{"compound": "K₂ScH₅", "space_group": "#123", "method": "DFT-LDA", "mean atomic volume [A^3/atom]": 17.5}
{"compound": "PbC₂Si₅", "space_group": "#8", "method": "HISS", "computed VBM–CBM gap [eV]": 0.00}
{"compound": "TiPdGe", "space_group": "F-43m", "method": "MS2", "hole conductivity effective mass (directional harmonic mean) [m₀]": 0.816}
{"compound": "CsZnBiF₆", "space_group": "#149", "method": "HSE06 hybrid DFT", "computed VBM–CBM gap [eV]": 5.89}
{"compound": "ZnGeO₃", "space_group": "#38", "method": "DFT-LDA", "frequency of the lowest Γ-point optical mode (negative values denote imaginary frequencies) [cm^-1]": 35.73}
{"compound": "AgCu₅", "space_group": "#189", "system": "fixed AgZn₅ cell", "method": "HSE06 hybrid DFT", "computed VBM–CBM gap [eV]": 0.00}
{"compound": "Fr2Li3IBr4", "space_group": "Cm", "method": "r²SCAN+D3(BJ)-ATM", "CBM effective mass [m₀]": 0.34}
{"compound": "AsP", "space_group": "P-3m1", "system": "at 6 GPa", "method": "r²SCAN+D4", "mean atomic volume [A^3/atom]": 19.1}
{"compound": "TiOsTe", "space_group": "#216", "method": "DFT-LDA", "computed VBM–CBM gap [eV]": 0.62}
{"compound": "K4H3F", "space_group": "I4/mmm", "system": "at 3 GPa", "method": "r²SCAN+D3(BJ)", "static k value": 5.3}
{"compound": "O3-NaTiO₂", "method": "r2SCAN meta-GGA", "mean density of states in a window of roughly ±0.4 eV centred on EF [states/eV per atom]": 0.498}
{"compound": "CsZnSbBr₄Cl₂", "space_group": "#5", "method": "PET-OMat-S (machine-learned potential)", "mean atomic volume [A^3/atom]": 38.3}
{"compound": "BaPbHgO₂Br₂", "space_group": "#8", "method": "SevenNet-l3i5 (machine-learned potential)", "remark": "without LO-TO splitting", "highest Γ-point phonon frequency [cm^-1]": 555}
{"compound": "CaAl₂Te₄", "space_group": "#125", "system": "+0.5% biaxial strain parallel to (001)", "method": "r2SCAN meta-GGA", "strain energy per atom [meV/atom]": 0.282, "average in-plane stress (tensile positive) [GPa]": 0.279}
{"compound": "AlB2-type CaSi₂", "system": "under 2.5 GPa pressure", "method": "BLYP", "mean atomic volume [A^3/atom]": 20.8, "experiment": "CaSi2 (P-3m1) at ambient pressure: volume = 22.25 Å³/atom (diffraction)"}
{"compound": "ordered WSi₀.₅Ge₀.₅", "space_group": "#47", "method": "r2SCAN meta-GGA", "mean atomic volume [A^3/atom]": 14.9}
{"compound": "AgCuHgGeSe₄", "space_group": "#82", "system": "+1% biaxial strain parallel to (100)", "method": "DFT (PBEsol)", "strain energy per atom [meV/atom]": 0.770, "average in-plane stress (tensile positive) [GPa]": 0.523}
{"compound": "YScZn2", "space_group": "P4/mmm", "method": "r2SCAN meta-GGA", "mean density of states in a window of roughly ±0.2 eV centred on EF [states/eV per atom]": 0.782, "mean magnitude of the group velocity on the Fermi surface [10⁵ m/s]": 3.124, "unscreened plasma energy averaged over polarisation directions [eV]": 3.864, "basal-plane Drude plasma energy ħω_p [eV]": 4.339, "Drude plasma energy ħω_p along the c axis [eV]": 2.672, "ρ0λ averaged over transport directions [10⁻¹⁶ Ω m²]": 13.79}
{"compound": "W₂TiS₅Te", "space_group": "#8", "method": "PBEsol+DMFT", "computed VBM–CBM gap [eV]": 0.21}
{"compound": "NiIn₂", "space_group": "#225", "method": "HISS", "remark": "without LO-TO splitting", "highest Γ-point phonon frequency [cm^-1]": 184}
{"compound": "ScHf₄Ti", "space_group": "#38", "system": "+2.4% biaxial strain parallel to (100)", "method": "r2SCAN meta-GGA", "longest center-to-vertex distance in the Hf coordination polyhedron [Å]": 3.326, "(100) out-of-plane strain [%]": -1.534}
{"compound": "Ca₂Cd₃Se₄Te", "space_group": "#8", "system": "uniaxial ε_[100] = +2.25%, ε⊥ = 0", "method": "HSE06 hybrid DFT", "remark": "without LO-TO splitting", "highest Γ-point phonon frequency [cm^-1]": 196}
{"compound": "Cd3Zn2Se3STe", "space_group": "Cm", "method": "r2SCAN meta-GGA", "computed lowest direct band-gap energy E_dir [eV]": 0.892}
{"compound": "Li₂InGaSe₄", "space_group": "#82", "system": "under 4.5 GPa pressure", "method": "SevenNet-0+D3(BJ) (machine-learned potential)", "mean atomic volume [A^3/atom]": 22.0}
{"compound": "Ta₂TiAlN₂", "space_group": "#129", "method": "PET-MAD-S 1.6 (machine-learned potential)", "isotropic shear modulus μ (Hill approximation) [GPa]": 94.37, "E_Hill [GPa]": 245.3, "stiffness matrix element C11 [GPa]": 368.8, "stiffness matrix element C12 [GPa]": 209.2, "stiffness matrix element C13 [GPa]": 173.2, "stiffness matrix element C33 [GPa]": 182.8}
{"compound": "trigonal BaSi₂", "space_group": "#164", "system": "under 1 GPa pressure", "method": "r2SCAN meta-GGA", "bulk modulus K [GPa]": 60, "experiment": "BaSi2 (Pnma): bulk modulus = 27.94 GPa (powder, high-pressure X-ray diffraction)"}
{"compound": "HfNiGa", "space_group": "#107", "method": "r2SCAN meta-GGA", "computed VBM–CBM gap [eV]": 0.00}
{"compound": "Sr3AsCl3", "space_group": "Pm-3m", "method": "r2SCAN meta-GGA", "frequency of the lowest Γ-point optical mode (negative values denote imaginary frequencies) [cm^-1]": 67.75}
{"compound": "Y2Si3Al3", "space_group": "Pmmm", "system": "on the lattice of Y2Ga3Al3", "method": "r²SCAN+SOC", "mean density of states in a window of roughly ±0.2 eV centred on EF [states/eV per atom]": 0.429}
{"compound": "Mo₂WRu₃Ni₆", "space_group": "#12", "system": "-2.4% biaxial strain parallel to (001)", "method": "PET-OMat-S (machine-learned potential)", "remark": "without LO-TO splitting", "highest Γ-point phonon frequency [cm^-1]": 276}
{"compound": "Zr₂As", "space_group": "#189", "system": "fixed Ti₂As cell", "method": "DFT (PBEsol)", "remark": "doubtful: the average over energy may be far from the value at the Fermi level itself, and can even change the other way", "mean density of states in a window of roughly ±0.2 eV centred on EF [states/eV per atom]": 0.657}
{"compound": "K₂ZrClI₃Br₂", "space_group": "#8", "method": "HSE06 hybrid DFT", "remark": "doubtful: this method may have relaxed the cell to another structure than the given one", "highest phonon frequency at q = 0 for the cell used in the calculation [cm^-1]": 293.0}